## Y₃Al₄Ge₂ (P-62m)
AM05 results
density of electronic states g(E) within roughly 0.2 eV on either side of the Fermi level: 0.431 states/eV per atom

## InSb (indium(III) antimonide) (R-3m)
RPA@r²SCAN results
remark: doubtful: it includes the strain energy of another functional's geometry
ΔHf: -0.02 eV/atom
experimental value: InSb (F-43m): formation enthalpy = -34.1 kJ/mol, or -0.1767 eV/atom (298 K, tin solution calorimetry)

## CdGaAsSe (R3m)
r2SCAN results
volumetric mass density: 5.471 g/cm^3
mean nearest-neighbour (NN) spacing: 2.503 Å
a-axis lattice constant: 4.117 Å
lattice parameter c: 20.85 Å
average Ga-site bond length (4 nearest neighbors): 2.481 Å

## Sn₂Cd₃STe₄ (R3m)
rMS-RPBEl results
ΔHf: -0.29 eV/atom

## SnGe₄Si₇ (P3m1)
HSE06 results
remark: doubtful: the gap is so narrow that the bands may be inverted
mh* (harmonic average over directions): 0.200 m_e

## Li₆YLuP₄ (C2/m)
r²SCAN+D3(BJ) results
mh* (harmonic average over directions): 0.321 m_e

## NaHS (sodium hydrogen sulfide) (I4/m), biaxial ε∥ = -2.4%, (001) plane
PBE0 results
calculated VBM–CBM gap: 4.69 eV

## RuCoGa2 (P4/mmm), on the lattice of RuPtGa2
PBEsol results
Drude plasma frequency for light polarized along c: 4.801 eV
product of resistivity and electron mean free path, averaged over directions: 10.89 10⁻¹⁶ Ω m²
bulk resistivity × MFP, basal plane: 10.51 10⁻¹⁶ Ω m²
c-axis resistivity–mean free path product: 11.76 10⁻¹⁶ Ω m²

## Mg₂Al₃In₃ (C222)
PBEsol results
density of electronic states g(E) within roughly 0.4 eV on either side of the Fermi level: 0.399 states/eV per atom
highest Gamma-point phonon wavenumber of the calculated cell: 237.1 1/cm
formation energy referenced to the I4/mmm phases of MgIn₃ and MgAl₃: 60.63 meV per atom

## CaPt₃Al₂ (P6/mmm)
optB88-vdW results
elastic stiffness c33: 282.9 GPa
elastic stiffness c44: 58.80 GPa
Poisson's ratio (Voigt–Reuss–Hill average): 0.276
longitudinal wave speed cL in a polycrystal: 4.701 km/s
polycrystalline transverse sound velocity: 2.615 km/s
elastic-constant Debye temperature TD: 330.9 K

## body-centered cubic sodium, -2.25% (111) biaxial strain, out-of-plane dimension fixed
HISS results
density of electronic states g(E) within roughly 0.2 eV on either side of the Fermi level: 0.406 states/eV per atom
mean Fermi velocity ⟨vF⟩: 12.14 10⁵ m/s
strain energy: 2.466 meV per atom
mean in-plane stress σ∥ (positive = tensile): -0.479 GPa

## MgO₄ (P2/m)
RPA@r²SCAN results
remark: doubtful: it includes the strain energy of another functional's geometry
ΔHf: -0.81 eV/atom